Calculated properties

Ge | r2SCAN+D4 | G_iso 55.9 GPa | isotropic Young's modulus 134 GPa | Poisson's ratio of a randomly oriented polycrystal 0.196 | C11 129 GPa | C12 45.8 GPa | C13 45.8 GPa [experimental value: shear modulus 53 GPa, Young's modulus 133 GPa (single crystal, 298 K, whisker, along its axis), Poisson's ratio 0.26 (diamond, 300 K), C11 128.9 GPa (single crystal, 298 K), C12 48 GPa (diamond)]
grossite (CaAl4O7) | optB86b-vdW | lattice parameter along the a axis 12.871 Å | lattice parameter b 8.915 Å | unit-cell edge length c 5.466 Å | crystallographic angle β 106.14 deg [experimental value: a = 12.886, b = 8.883, c = 5.442 Å (295 K, powder X-ray diffraction, on the paper's own axes)]
cubic GaN | SCAN | volume 11 Å³ per atom [experimental value: GaN (P63mc): volume 11.52 Å³/atom (diffraction)]
corundum-type Mg4Ta2O9 | rVV10 (remark: without LO-TO splitting) | ω_max(Γ) 786 cm⁻¹ [experimental value: highest zone-centre phonon 823 cm⁻¹ (powder, 84 K, Raman scattering)]
rutile MgF2 | AM05 | G_iso 50.3 GPa | isotropic Young's modulus 128 GPa | Poisson's ratio of a randomly oriented polycrystal 0.271 | C11 128 GPa | C12 80.7 GPa | C13 58.5 GPa [experimental value: shear modulus 54.31 GPa (rutile, single crystal, 298 K, Hill average from single-crystal constants, ultrasonic pulse), Young's modulus 138 GPa (298 K), Poisson's ratio 0.27 (polycrystal, hot pressed), C11 140.2 GPa (sellaite, single crystal), C12 88 GPa (single crystal), C13 61.5 GPa (tetragonal, single crystal, 298 K)]
rock salt EuO | AM05 | G_iso 70.0 GPa | isotropic Young's modulus 173 GPa | Poisson's ratio of a randomly oriented polycrystal 0.234 | C11 229 GPa | C12 47.7 GPa | C13 47.7 GPa [experimental value: C11 192 GPa (single crystal, 78 K, ultrasonic velocities), C12 42.5 GPa (single crystal, 78 K, ultrasonic velocities)]
greenockite (CdS), geometry: r2SCAN-rVV10 | G₀W₀@r2SCAN, plus r2SCAN's shift by spin-orbit coupling | calculated electronic band gap 2.5 eV [experimental value: band gap 2.53 eV (hexagonal)]
monoclinic Ag7PbP3S12 (space group P2_1/c) | vdW-DF-cx | E_f -0.2 eV atom⁻¹
Cu2CdSiS4 (space group Pmn21) | HSE06+D3 | calculated minimum direct energy gap 2.49 eV [experimental value: optical gap 2.52 eV (at an unstated temperature, by diffuse reflectance spectroscopy)]
rhombohedral PrAlO3 (space group R-3c) | vdW-DF2 | lattice parameter along the a axis 5.478 Å | unit-cell edge length c 13.280 Å [experimental value: a = 5.334, c = 12.984 Å (neutron powder diffraction)]
BiTeI (space group P3m1) | BLYP (remark: it relaxed far from the starting structure) | high-frequency dielectric constant ε∞ 5.71 [experimental value: electronic permittivity 19 (in the basal plane)]
rock salt ScN (space group Fm-3m) | HSEsol | E_f -2.2 eV atom⁻¹ [experimental value: formation enthalpy -285 kJ/mol (298 K)]
hexagonal GeO2 | r2SCAN+D3 | volume 13 Å³ per atom [experimental value: volume 13.53 Å³/atom (diffraction)]
orthorhombic Fe4O5 (space group Cmcm) | PBE+U | volume 10 Å³ per atom [experimental value: volume 9.94 Å³/atom (diffraction)]
1:2 ordered perovskite Ba3MgNb2O9 | r2SCAN | static dielectric constant ε0 39 [experimental value: static permittivity 32 (perovskite, ceramic, at about 10 GHz)]
SbO2 (space group Pna21) | PET-MAD (a learned potential that was trained on r2SCAN), at its own relaxed structure and not DFT's | volume 13 Å³ per atom [experimental value: volume 12.90 Å³/atom (diffraction)]